DFT results

Q: What does r2SCAN give for KPdSn (space group #12)?
A: The volume is 29.6 Å³ per atom.

Q: What does r2SCAN+rVV10 give for Cs2PtCl3F (space group Amm2)?
A: The volume is 31.3 Å³ per atom.

Q: What does r2SCAN give for La$_2$Cu$_2$In$_3$ (space group #12)?
A: The volume is 23.7 Å³ per atom.

Q: What does r2SCAN+rVV10 give for Cu$_2$SeBr$_3$ (space group #12)?
A: The volume is 26.5 Å³ per atom.

Q: What does r2SCAN give for Co3Si7 (space group Im-3m)?
A: The volume is 12.4 Å³ per atom.

Q: What does r2SCAN give for Sc$_2$Ir$_3$Ge (space group #166)?
A: The volume is 16.4 Å³ per atom.

Task: estimate the r2SCAN+rVV10 result for C8H14O5 (space group P21).
Answer: volume 7.6 Å³ per atom

Q: What does r2SCAN give for BaPtIrO$_6$ (space group #149)?
A: The volume is 15.3 Å³ per atom.

Task: estimate the r2SCAN result for BaRhIn$_4$ (space group #51).
Answer: volume 25.6 Å³ per atom

Task: estimate the r2SCAN result for ScHfIr$_2$ (space group #123).
Answer: volume 17.1 Å³ per atom

Q: What does r2SCAN give for Sr3Pt7Si2 (space group R-3m)?
A: The volume is 19.0 Å³ per atom.

Q: What does r2SCAN give for Y$_4$Ir (space group #87)?
A: The volume is 28.2 Å³ per atom.

Q: What does r2SCAN give for Y$_3$Ga$_4$Al$_4$ (space group #71)?
A: The volume is 19.9 Å³ per atom.

Q: What does r2SCAN give for MgRh$_2$Sn$_2$ (space group #127)?
A: The volume is 18.0 Å³ per atom.

Task: estimate the r2SCAN+rVV10 result for TlHCl$_4$ (space group #15).
Answer: volume 28.0 Å³ per atom

Q: What does r2SCAN+U+rVV10 give for BaMnSn$_2$F$_8$ (space group #2)?
A: The volume is 15.5 Å³ per atom.

Q: What does r2SCAN give for LaBi$_3$Ti$_3$O$_{12}$ (space group #7)?
A: The volume is 12.8 Å³ per atom.

Q: What does r2SCAN+rVV10 give for C$_3$H$_{10}$N$_{10}$O$_2$ (space group #2)?
A: The volume is 8.5 Å³ per atom.
Experiment gives it a volume of 9.01 Å³/atom (173 K, diffraction).

Task: estimate the r2SCAN result for Cu$_7$Ag (space group #12).
Answer: volume 12.2 Å³ per atom

Q: What does r2SCAN give for SrNiSnAs (space group #63)?
A: The volume is 21.9 Å³ per atom.

Task: estimate the r2SCAN result for NiPd$_{12}$In$_3$ (space group #123).
Answer: volume 15.5 Å³ per atom

Task: estimate the r2SCAN result for Tl2SrTa2O7 (space group I4/mmm).
Answer: volume 15.2 Å³ per atom

Q: What does r2SCAN give for NaYbAsS$_4$ (space group #40)?
A: The volume is 22.7 Å³ per atom.

Q: What does r2SCAN give for Ni$_2$Al (space group #62)?
A: The volume is 11.3 Å³ per atom.

Task: estimate the r2SCAN result for Ca$_2$AgZn (space group #38).
Answer: volume 26.6 Å³ per atom

Task: estimate the r2SCAN result for NaCd$_2$ZnF$_8$ (space group #65).
Answer: volume 13.9 Å³ per atom

Task: estimate the r2SCAN result for LaPdPtGe$_2$ (space group #129).
Answer: volume 19.5 Å³ per atom

Q: What does r2SCAN give for ScMg$_7$ (space group #139)?
A: The volume is 22.7 Å³ per atom.

Q: What does r2SCAN+rVV10 give for Rb$_3$Ac$_2$NpSe$_6$ (space group #12)?
A: The volume is 34.6 Å³ per atom.

Task: estimate the r2SCAN result for Y5RuCu4 (space group P4/mmm).
Answer: volume 20.5 Å³ per atom

Q: What does r2SCAN give for Sr$_2$Au$_{15}$In$_2$ (space group #166)?
A: The volume is 20.4 Å³ per atom.

Task: estimate the r2SCAN result for Na$_3$PuS$_4$ (space group #13).
Answer: volume 22.7 Å³ per atom